formula & symmetry & system & method & remark & mean atomic volume [A^3/atom] & experiment \\
\hline
Zr3Nb3N4O6 & Amm2 & - & DFT-PBEsol & - & 13 & - \\
cubic Co$_{3}$Ru$_{5}$ & Im$\bar{3}$m, #229 & - & DFT-PBEsol & doubtful & 13 & - \\
BaCrFeP2O8 & R3 & - & DFT-PBEsol & - & 12 & - \\
monoclinic C$_{5}$H$_{5}$ClIN & P2$_{1}$/m, #11 & uniaxial [001] strain of -2.25% & HSE06+D3 & - & 14 & unstrained C5H5ClIN (P21/m): volume = 14.63 Å³/atom (295 K, diffraction) \\
orthorhombic GeBi$_{2}$S$_{2}$Te$_{2}$ & Pmm2, #25 & pressurized to 0.5 GPa & PET-OMat-S (machine-learned potential) & - & 31 & - \\
tetragonal V$_{4}$WTa$_{5}$ & P4/mmm, #123 & - & r2SCAN+rVV10 & - & 16 & - \\
hexagonal ScNaO$_{2}$ & P6$_{3}$/mmc, #194 & - & PET-OMAD-S (machine-learned potential) & - & 12 & ScNaO2 (R-3m): volume = 11.77 Å³/atom (diffraction) \\
tetragonal Ni$_{5}$Pt$_{4}$ & I4/mmm, #139 & - & SevenNet-l3i5 (machine-learned potential) & - & 13 & - \\
orthorhombic Co$_{5}$IrMo$_{2}$ & Amm2, #38 & - & DFT (r2SCAN) & - & 12 & - \\
wurtzite manganese telluride & - & -1% equibiaxial strain in (10$\bar{1}$0) & SevenNet-0 (machine-learned potential) & not the ground state & 32 & unstrained MnTe (P63/mmc): volume = 24.89 Å³/atom (diffraction) \\
orthorhombic Nb$_{4}$Ti$_{2}$ZrHfGe$_{4}$ & Amm2, #38 & uniaxial [100] strain of -1% & DFT (r2SCAN) & - & 18 & - \\
tetragonal Cu$_{2}$MgI$_{4}$ & I$\bar{4}$2m, #121 & - & DFT-PBEsol & - & 31 & - \\
Ag & Fm-3m & -0.75% biaxial strain in the (110) plane & SevenNet-0 (machine-learned potential) & - & 18 & unstrained Ag (Fm-3m): volume = 17.05 Å³/atom (293 K, diffraction) \\
trigonal Al$_{3}$Ga$_{5}$Te$_{3}$Se$_{5}$ & P3m1, #156 & - & rev-vdW-DF2 & - & 27 & - \\
tetragonal PbSiGe$_{6}$ & I$\bar{4}$, #82 & -2.25% equibiaxial strain in (110) & PET-MAD-S 1.6 (machine-learned potential) & - & 24 & - \\
triclinic WMoNb$_{2}$S$_{6}$Se$_{2}$ & P1, #1 & -1% equibiaxial strain in (001) & rev-vdW-DF2 & - & 19 & - \\